First-principles data

nickel monosilicide (NiSi) in Pmmn, no. 59, +2.4% biaxial strain in the (100) plane / DFT-PBEsol / lattice constant a: 2.851 Å / lattice constant b: 3.335 Å / lattice constant c: 4.795 Å / density: 6.320 g/cm³ / mean distance to the nearest neighbour: 2.359 Å / shortest distance from Si to its first shell of neighbours: 2.359 Å; vs experiment: NiSi (Pmmn): a = 3.027 Å (powder XRD, on the paper's own axes); unstrained NiSi (Pnma): density = 5.92 g/cm³
CaZrNi4Ge4 in C2/m, -0.5% biaxial strain in the (100) plane / DFT-PBEsol / lattice constant a: 10.63 Å / lattice constant b: 3.909 Å / lattice constant c: 7.828 Å / density: 7.204 g/cm³ / mean distance to the nearest neighbour: 2.439 Å / shortest distance from Ge to its first shell of neighbours: 2.285 Å
In2AuSb3 in P-3m1, on the lattice of In2GaSb3 / DFT-PBE / density of states within about 0.2 eV of the Fermi level: 0.552 states/eV per atom
La2BiAl3S9 in Cmmm, no. 65, at 6 GPa / DFT-PBE / lattice constant a: 6.456 Å / lattice constant b: 19.59 Å / lattice constant c: 4.558 Å / density: 4.933 g/cm³ / mean distance to the nearest neighbour: 2.431 Å / mean distance from the Bi site to its 12 nearest neighbours: 3.198 Å
Fe5Co2Pt2Pd in P4/mmm, no. 123 / PET-OMat-S (machine-learned potential) / shear modulus (Hill average): 78.25 GPa / Young's modulus (Hill average): 205.1 GPa / elastic constant C11: 276.2 GPa / elastic constant C12: 103.5 GPa / elastic constant C13: 152.6 GPa / elastic constant C33: 254.8 GPa
cobalt chloride (CoCl2), two-dimensional crystal, -0.75% uniaxial strain along a shortest lattice vector / DFT-PBEsol / net magnetic moment: 1.00 μB/atom
BaCaAu2Si2 in Pmm2, no. 25 / PET-OMAD-S (machine-learned potential) / formation energy: -0.62 eV/atom
Hf3ZrO8 in I-42m, no. 121, +3% biaxial strain in the (100) plane, other dimensions held / DFT-PBE (remark: doubtful) / energy relative to the unstrained cell: 19.82 meV/atom
YGaN2 in I4_1/amd, no. 141 / WC / mean electron effective mass: 0.42 m_e
IrNiGe2 in Pmn21, +1% biaxial strain in the (001) plane, other dimensions held / DFT-PBE (remark: doubtful) / density of states within about 0.2 eV of the Fermi level: 0.204 states/eV per atom
PbZnO2 in P4mm, no. 99, -1.2% uniaxial strain along [110] / DFT (LDA) (remark: doubtful: it includes the strain energy of another functional's geometry) / energy relative to the unstrained cell: -3.514 meV/atom
SnSb2Se2Te2 in R-3m, no. 166 / PET-OMat-S (machine-learned potential) / formation energy: -0.12 eV/atom
InCuO in C2/c, no. 15, at 10 GPa / DFT-PBEsol (remark: doubtful: the average over energy may be far from the value at the Fermi level itself, and can even change the other way) / density of states within about 0.4 eV of the Fermi level: 0.199 states/eV per atom
Ta2Nb2TiWN6 in P-6 / PET-OMat-S (machine-learned potential) / elastic constant C44: 165.6 GPa / Poisson's ratio (Hill average): 0.266 / longitudinal speed of sound in a polycrystal: 6.811 km/s / transverse speed of sound in a polycrystal: 3.847 km/s / elastic Debye temperature: 567.2 K
VIrSi in Pnma, no. 62 / DFT-PBE / volume: 13.9 Å³/atom
Sc2InGa3N6 in Cm, no. 8 / PBE0+D3(BJ) / calculated smallest direct gap: 3.049 eV